We ran SCAN on GaSbPAs (R3m) (on the lattice of GaAlPAs) and found that its average DOS within approximately ±0.2 eV of the Fermi level is 0.473 states/eV per atom and its mean Fermi velocity ⟨vF⟩ is 7.927 10⁵ m/s.

When rock-salt HfC (Fm-3m) is calculated with TPSS, the average DOS within approximately ±0.2 eV of the Fermi level is 0.139 states/eV per atom.

We ran r2SCAN on InAg2La (Fm-3m) (+3% biaxial strain in the (110) plane) and found that its average DOS within approximately ±0.2 eV of the Fermi level is 0.393 states/eV per atom, its mean Fermi velocity ⟨vF⟩ is 6.026 10⁵ m/s, its energy difference ΔE with respect to the unstrained lattice is 10.97 meV/atom and its average in-plane stress (tensile positive) is 2.344 GPa.

We ran PBEsol on beta-NiAs2 (+1.2% uniaxial strain along [010]) and found that its average DOS within approximately ±0.2 eV of the Fermi level is 0.411 states/eV per atom, its energy difference ΔE with respect to the unstrained lattice is 1.626 meV/atom and its uniaxial stress σ (positive in tension) is 2.682 GPa.

We ran GFN1-xTB (tight binding) on Pt2TiSe6 (P-3m1) (+2.4% biaxial strain in the (0001) plane, other dimensions held) and found that its average DOS within approximately ±0.2 eV of the Fermi level is 0.836 states/eV per atom, its energy difference ΔE with respect to the unstrained lattice is 9.810 meV/atom and its average in-plane stress (tensile positive) is 3.418 GPa.

We ran PBE on L10 PtFe and found that its average DOS within approximately ±0.2 eV of the Fermi level is 0.624 states/eV per atom, its mean Fermi velocity ⟨vF⟩ is 5.198 10⁵ m/s, its spin polarisation of the electronic states near the Fermi level is -36.26 % and its maximum local spin moment is 2.841 Bohr magnetons. When it is measured, the ordered moment is 2.8 μB (for Fe, by neutron diffraction, on a bulk sample).

When Hf2TaC3 (P-3m1) (on the lattice of TaNb2C3) is calculated with LDA, the average DOS within approximately ±0.2 eV of the Fermi level is 0.230 states/eV per atom.

We ran PBE on CrNBr (Cmmm) (at 6 GPa) and found that its average DOS within approximately ±0.2 eV of the Fermi level is 0.482 states/eV per atom and its spin polarisation of the electronic states near the Fermi level is 70.47 %.